Benchmark for Hg3Se2Cl2 (I213)

### Volume
| source | value | notes |
|---|---|---|
| experiment | 26.56 Å³/atom | diffraction |
| HSE06+D3 | 26.17 Å³/atom | calculated |
| r2SCAN+rVV10 | 26.54 Å³/atom | calculated |
| MACE-MPA-0 (machine-learned potential) | 29.49 Å³/atom | calculated |
| PBEsol | 26.73 Å³/atom | calculated |
| PBE | 29.34 Å³/atom | calculated |
| r²SCAN | 27.66 Å³/atom | calculated |
| HSE06 | 28.48 Å³/atom | calculated |